We ran r2SCAN on Ba3CrS5 in P63/mcm and found that its largest atomic moment is 2.72 μB, its magnetisation is 0.00 T, its size of the spin polarisation at Fermi level is 0.00 % and its lead of parallel spins over the best other order is -35 meV per magnetic atom. As measured, Ba3CrS5 (hexagonal, dimerized face-sharing CrS6 chains, P-62c) has an ordered moment of 1.03 μB (for Cr, 4 K, neutron powder diffraction).
We ran r2SCAN on monoclinic HfZr$_{5}$C$_{5}$ in C2/m and found that its magnetic moment is 0.00 μB/atom.
We ran r2SCAN on rhombohedral Zr$_{8}$O$_{3}$N$_{4}$ in R-3m and found that its phonon-limited resistivity at 300 K along the best direction in r2SCAN is 58.38 μΩ cm, its ratio of the highest to the lowest resistivity by direction in r2SCAN is 1.65, its phonon-limited resistivity at 77 K by Ziman's formula in r2SCAN is 9.18 μΩ cm, its rise of the phonon-limited resistivity with temperature at 300 K is 0.388 % per K, its Drude lifetime of the electrons at 300 K in r2SCAN is 4.4 fs and its plasma energy in r2SCAN is 4.08 eV.
We ran r2SCAN on Nb5InC2 in Immm and found that its formation energy is -0.30 eV/atom.
We ran HSE06 on tetragonal AgCuZnSnSe$_{4}$ in I-4 and found that its lattice thermal conductivity along a at 300 K by the Boltzmann equation in HSE06 is 2.46 W/(m K), its lattice thermal conductivity along b at 300 K by the Boltzmann equation in HSE06 is 2.46 W/(m K), its lattice thermal conductivity along c at 300 K by the Boltzmann equation in HSE06 is 2.39 W/(m K), its free path beyond which half of the heat is carried at 300 K by the Boltzmann equation in HSE06 is 131.3 nm, its mean lattice thermal conductivity with one isotope of each element at 300 K by the Boltzmann equation in HSE06 is 2.45 W/(m K) and its share of the heat-carrying phonons' scattering that is by four-phonon collisions at 300 K by the Boltzmann equation in HSE06 is 20.3 %.
When orthorhombic Ti$_{3}$GeO$_{8}$ in C222 is calculated with r²SCAN+U+rVV10, the formation energy is -2.93 eV/atom.
We ran r2SCAN on hexagonal Ti$_{4}$PN$_{3}$ in P6$_{3}$/mmc and found that its magnetic moment is 0.00 μB/atom.
When Ti$_{2}$SiC MAX phase is calculated with G0W0@r²SCAN, the lifetime of electrons at 2 eV by G0W0 is 7.3 fs, the inelastic mean free path of electrons at 2 eV by G0W0 is 2.2 nm, the inelastic mean free path of electrons at 5 eV by G0W0 is 0.5 nm, the lifetime of holes at 2 eV by G0W0 is 12.7 fs and the inelastic mean free path of holes at 2 eV by G0W0 is 4.0 nm.
When rhombohedral PaV$_{3}$O$_{6}$ in R3 is calculated with HSE06, the theoretical least direct gap is 1.23 eV and the theoretical band gap with spin-orbit coupling is 1.21 eV.
When Ag3CuS2 in I41/a is calculated with r2SCAN, the density is 6.50 g/cm³, the energy above competing phases is 13 meV/atom and the cohesive energy is 3.22 eV/atom. As measured, Ag3CuS2 (jalpaite, I41/amd) has a density of 6.82 g/cm³ (measured density).
We ran r2SCAN on Y2Zn17 in R-3m and found that its density is 7.30 g/cm³, its cohesive energy is 2.03 eV/atom and its states at Fermi level is 0.208 per eV per atom.
When cubic Ga$_{8}$SbAs$_{7}$ in F-43m is calculated with strained cells' stresses (r²SCAN), the longitudinal modulus, as AMSET was given it is 129 GPa.